DFT results

When undoped MgGeP2 (sphalerite, F-43m) is measured, the band gap is 2.0 eV. We ran HSE06 on indium on the magnesium site (In_Mg) in MgGeP2 (I-42d) (1 in 10) and found that its computed largest spacing between adjacent energy levels near the Fermi level is 2.087 eV and its computed electronic gap between occupied and empty levels is 0.000 eV.
We ran PBEsol on Nb5Cr4Fe(110) surface (P4/mmm) (8.6 Å film) and found that its electron work function is 4.57 eV.
We ran HSE06 on the (001) surface of Ta2WMo8 (C2/m) (20.5 Å film) and found that its density of states N(E) averaged over approximately E_F ± 0.2 eV is 0.513 states/eV per atom.
We ran PBEsol+DMFT on Ni2Cu (C2/c) and found that its long-time d-shell moment in the paramagnet (maximum over sites) is 0.299 μ_B, its maximum equal-time d-shell moment is 1.014 μ_B and its mass enhancement m*/m is 2.226.
We ran vdW-DF2 on a neutral ruthenium vacancy (V_Ru) in LiSc2RuO6 (P2_1/c) (40-atom cell) (remark: not the ground state) and found that its total spin magnetic moment of the cell is 4 μ_B and its max. atomic spin moment m_s is 1.251 μ_B.
We ran r2SCAN on a neutral potassium vacancy (V_K) in KYGeS4 (P2_1) (28-atom cell, from the pure elements) and found that its formation energy E_f is 4.37 eV.
When MgFe6P4 (P-6m2) is calculated with PBEsol+DMFT, the long-time d-shell moment in the paramagnet (maximum over sites) is 0.424 μ_B and the maximum equal-time d-shell moment is 1.734 μ_B.
When MnV2O4 (Fd-3m) is measured, the ordered moment is 4.2 μB (for Mn, roughly, at 5 K, by neutron diffraction, on a powder). We ran HSE12s on tetragonal spinel MnV2O4 (I4_1/amd) (remark: not the ground state) and found that its max. atomic spin moment m_s is 4.300 μ_B.